| Crystal | Space group | Case | lab value | Method | Remark | Result |
|---|---|---|---|---|---|---|
| La3Ni4Si4 | Immm | (013) surface, no spin | - | r²SCAN | - | E<sub>surf</sub> 1.29 J m-2 |
| Co<sub>5</sub>Al<sub>4</sub>Ge | No. 123 | - | - | r²SCAN | the magnetic order is undecided | total magnetic moment per atom 0.00 μB per atom |
| Ho<sub>5</sub>Ni<sub>2</sub>Bi | No. 140 | - | - | r²SCAN | - | E<sub>f</sub> -0.52 eV per atom |
| CaSbO<sub>2</sub>I | No. 11 | - | - | diffusion Monte Carlo on cohesion (with LDA's fixed nodes) | - | DMC cohesive energy 4.33 eV per atom |
| MgAu2In2 | P-3m1 | - | - | r²SCAN | - | cell volume per atom 21.2 Å³/atom |
| Mn<sub>5</sub>SiB<sub>2</sub>(110) | No. 140 | - | - | r²SCAN | - | E<sub>surf</sub> 2.42 J m-2 |
| Sc3AlO6 | R-3 | - | - | r²SCAN | - | shear modulus of elasticity 95 GPa; Young's modulus of elasticity 246 GPa |
| ScCoSn | No. 62 | - | - | r²SCAN | - | theoretical density 6.65 g cm⁻³; decomposition energy (negative if stable) 22 meV atom⁻¹; atomisation energy per atom 4.46 eV per atom; total density of states (TDOS) at E<sub>F</sub> 0.32 per eV per atom |
| ZnBeGe<sub>2</sub>N<sub>4</sub>(110) | No. 121 | - | - | r²SCAN | may be polar | E<sub>surf</sub> 2.56 J m-2 |
| PbCuAsO<sub>4</sub> | No. 2 | - | - | r²SCAN+U | - | shear modulus of elasticity 18 GPa; Young's modulus of elasticity 44 GPa |
| MgAl<sub>2</sub>Te<sub>4</sub> | No. 82 | - | - | r²SCAN | - | theoretical density 4.24 g cm⁻³; decomposition energy (negative if stable) -12 meV atom⁻¹; atomisation energy per atom 3.28 eV per atom |
| Ti<sub>3</sub>Zn<sub>2</sub>O(310) | No. 213 | - | - | r²SCAN | - | E<sub>surf</sub> 1.94 J m-2 |
| NaAsS2 | P21/c | - | band gap 2.23 eV | HSE | - | theoretical minimum direct band gap 2.14 eV; theoretical band gap including spin-orbit coupling 2.06 eV |
| Zn2OS | I-42d | - | - | HSE | - | theoretical minimum direct band gap 2.56 eV |
| Y2TeS | R3m | - | - | r²SCAN | - | shear modulus of elasticity 49 GPa; Young's modulus of elasticity 121 GPa |
| TiS | No. 187 | - | - | r²SCAN+DMFT at 600 K with a fixed double counting | - | magnetic-ion contribution to the states at the poorer edge of the DMFT gap (0 if there is no gap or a wide band sets it) 0.00 % |